Computed values

GdPd3 in Pm-3m, +0.8% biaxial strain in the (110) plane
functional: PBEsol
total magnetic moment per atom: 1.8 Bohr magnetons per atom
measured: unstrained GdPd3 (cubic AuCu3 type, Pm-3m): saturation moment per atom 1.75 μB (1.8 K, isothermal magnetisation)

IrCoNiAl in F-43m
functional: PBE
total magnetic moment per atom: 0.6 Bohr magnetons per atom

CrMn3O8 in P6_3mc
functional: PBE+U
total magnetic moment per atom: 0.9 Bohr magnetons per atom

Pb2ZrVS6 in P-3m1
functional: PBE
total magnetic moment per atom: 0.1 Bohr magnetons per atom

MnFePtNi5 in Imma
functional: PBEsol
total magnetic moment per atom: 1.2 Bohr magnetons per atom

FePtNi6 in Cmcm, +1.5% biaxial strain in the (010) plane
functional: WC
total magnetic moment per atom: 0.9 Bohr magnetons per atom

LaCo5 in Cccm, -3.6% uniaxial strain along [010], other dimensions held
functional: LDA
remark: doubtful
total magnetic moment per atom: 0.8 Bohr magnetons per atom
measured: unstrained LaCo5 (phase not stated): saturation moment per atom 1.18 μB (4.2 K)

Fe3RhN in Pm-3m, -0.8% biaxial strain in the (111) plane
functional: PBE
total magnetic moment per atom: 1.4 Bohr magnetons per atom
measured: unstrained Fe3RhN (Pm-3m): saturation moment per atom 1.66 μB (powder, saturation magnetisation)